When the (121) facet of LiO$_4$SiTi (space group No. 62) is calculated with r²SCAN, the specific surface energy is 1.15 J m-2.
We ran r2SCAN+rVV10 on ordered Rb<sub>0.5</sub>K<sub>0.5</sub>Ti<sub>2</sub>W<sub>5</sub>Bi (space group P4mm) (spin polarization neglected) and found that its ρ is 11.25 g/cm³, its cohesive energy E$_c$ is 6.23 eV/atom and its DOS at E$_F$ is 0.605 per eV per atom.
When CrRhO3 (space group Pna21) is calculated with HSE, the calculated bandgap energy is 3.14 eV.
We ran r²SCAN on MgCd2ZnTe4 (space group P-4m2) and found that its ρ is 5.17 g/cm³, its energy relative to the most stable decomposition products is 10 meV atom⁻¹ and its cohesive energy E$_c$ is 2.48 eV/atom.
When Y$_2$Sn$_3$Te$_6$ (yttrium tin telluride) (space group No. 12) is calculated with r2SCAN+rVV10, the formation energy per atom is -0.88 eV/atom.
We ran HSE on Zn4Ti3Ge3O16 (space group R32) and found that its formation energy per atom is -2.18 eV/atom.
We ran r2SCAN+U on Ba2ScMoO6 (space group I4/mmm) and found that its magnetic moment per atom is 0.00 Bohr magnetons per atom.
We ran r²SCAN on Zr (space group No. 194) and found that its V/N is 23.6 A^3/atom. Measurements on Zr (Im-3m) find a volume of 23.72 Å³/atom (diffraction).
We ran DD-RSH-CAM with spin-orbit coupling on CdGeN2 (space group I-42d) and found that its calculated bandgap energy is 2.21 eV.
We ran r²SCAN on Tl4Ti3O8 (space group P-3m1) and found that its magnetic moment per atom is 0.00 Bohr magnetons per atom.
When Sr6MgFe2WO14 (space group C2) is calculated with r2SCAN+U, the formation energy per atom is -2.70 eV/atom.
When V3WC3 (space group I-43m) is calculated with r²SCAN, the formation energy per atom is -0.51 eV/atom.
When the (210) facet of intermetallic Zr$_4$Pt$_5$Sn$_4$ (space group No. 215) is calculated with r²SCAN (remark: perhaps lowered by a distortion), the specific surface energy is 1.59 J m-2.
When Fe2CoRu (space group Fm-3m) is calculated with OFR2, the V/N is 12.2 A^3/atom.
We ran r²SCAN on Ta2Nb2PbSe (space group Pmma) and found that its ρ is 11.31 g/cm³, its cohesive energy E$_c$ is 5.93 eV/atom and its DOS at E$_F$ is 0.493 per eV per atom.
We ran r²SCAN on AsBiO$_3$ (space group No. 109) and found that its shear elastic modulus is 14 GPa and its E-modulus is 35 GPa.
We ran r²SCAN on the (0001) facet of Ti$_2$InN (titanium indium nitride) (space group No. 194) and found that its specific surface energy is 1.92 J m-2.
We ran r²SCAN on K$_2$Hf$_9$N$_{12}$ (potassium hafnium nitride) (space group No. 12) and found that its surface energy of the most stable facet and termination is 0.42 J m-2.
We ran r²SCAN on Bi$_2$C$_3$Hf$_4$ (space group No. 166) and found that its formation energy per atom is -0.85 eV/atom.
We ran HSEsol on Ag$_{15}$BCd$_8$Ge$_7$HgSe$_{32}$ (space group No. 1) and found that its formation energy per atom is -0.35 eV/atom.
We ran r2SCAN+rVV10 on AcAsCdSe (space group No. 59) and found that its magnetic moment per atom is 0.00 Bohr magnetons per atom.
When CoAl3O6 (space group R3) is calculated with r²SCAN, the formation energy per atom is -2.79 eV/atom.
We ran r2SCAN+rVV10 on the (111) facet of PtTe$_4$ (platinum telluride) (space group No. 12) and found that its WF is 4.92 eV.
We ran r2SCAN+U on Li$_2$FeO$_3$ (lithium iron oxide) (space group No. 12) and found that its maximum on-site magnetic moment is 3.28 μ_B, its magnetic polarization J is 0.00 T and its FM stabilisation energy against the most favourable competing order is -57 meV per magnetic atom.
When intermetallic YPd$_3$Pt$_2$ (space group No. 191) is calculated with r²SCAN, the calculated bandgap energy is 0.00 eV.
When SrCa(O2)2 (space group P4/mmm) is calculated with r²SCAN, the ρ is 4.08 g/cm³, the energy relative to the most stable decomposition products is 73 meV atom⁻¹ and the cohesive energy E$_c$ is 4.57 eV/atom.
When B$_3$LiNaSi (space group No. 186) is calculated with r²SCAN, the shear elastic modulus is 29 GPa and the E-modulus is 72 GPa.
When LiBa2CaLaSi2N6 (space group Cc) is calculated with r2SCANh, the formation energy per atom is -1.24 eV/atom.
We ran r²SCAN on the (11-20) facet of BHf$_3$Si$_3$Ta$_2$ (space group No. 193) and found that its specific surface energy is 2.43 J m-2.
We ran r²SCAN on As$_2$Se$_7$Sr$_{10}$ (space group No. 58) and found that its bulk modulus K is 40 GPa.
When N$_2$TeZr$_2$ (space group No. 15) is calculated with r2SCAN+rVV10, the formation energy per atom is -1.68 eV/atom.
We ran derived from HSE06, and from the study of self-trapping (r2SCAN, with the carrier's self-interaction removed), with any spin-orbit correction on Cs8(NO2)(N3)7 (space group Pmm2) and found that its calculated conduction band minimum relative to the small hole polaron level, with any spin-orbit correction to E$_g$ is 1.34 eV.